Calculated properties

## TiHfO4 [F-43m]
DFT-PBEsol results
static permittivity: 4.9
experiment: TiHfO4 (phase not stated): static permittivity 34.6 (ceramic, furnace-cooled (low) form)

## ordered In1.5Al0.5O3 [R3], -3.6% biaxial strain in the (0001) plane
MACE-MPA-0 (machine-learned potential) results
volume: 11.4 Å³ per atom

## CoNiSi4 [C2/m], +1.5% uniaxial strain along [001]
PET-MAD-S 1.6 (machine-learned potential) results
volume: 12.7 Å³ per atom

## tantalum ditelluride [R-3m]
PBE+D3(BJ) results
volume: 25.9 Å³ per atom
experiment: TaTe2 (C2/m): volume 26.32 Å³/atom (diffraction)

## HfO2 [Pca21]
DFT-PBE results
calculated smallest direct gap: 4.648 eV
experiment: HfO2 (monoclinic, P21/c): smallest direct gap 5.61 eV (powder, 300 K, diffuse reflectance)

## Mo3S4Se4Ta [P3m1]
PBE+D3(BJ) results
energy of formation: -0.86 eV per atom

## ordered Ge0.9Si0.1 [I-4m2], +3.6% shear strain between [001] and [100]
hybrid DFT (HSE06) results
calculated smallest direct gap: 0.796 eV

## CdHgS2 [R3m], on the lattice of MgHgS2
PBE0@PBE results
calculated smallest direct gap: 1.789 eV